1. Bi2Hf24Zr11Ge11O96 [C2, no. 5]: r²SCAN mean atomic volume 11 Å^3/atom
2. NaBaB6Se [C2221]: r²SCAN mean atomic volume 15 Å^3/atom
3. ScZrTe4 [P2/m, no. 10]: r2SCAN+rVV10 mean atomic volume 31 Å^3/atom
4. Sr7Ta2O12 [P2/c, no. 13]: r2SCANh mean atomic volume 15 Å^3/atom
5. NaCu15Ga16Te32 [P-4, no. 81]: HSEsol mean atomic volume 27 Å^3/atom
6. CsTa68S8 [Cmmm, no. 65]: r²SCAN mean atomic volume 19 Å^3/atom
7. Y8Th4Co5Al [Immm]: r²SCAN mean atomic volume 25 Å^3/atom
8. thorium diarsenide [P4/nmm, no. 129]: r²SCAN mean atomic volume 24 Å^3/atom [experiment: volume = 23.86 Å³/atom (diffraction)]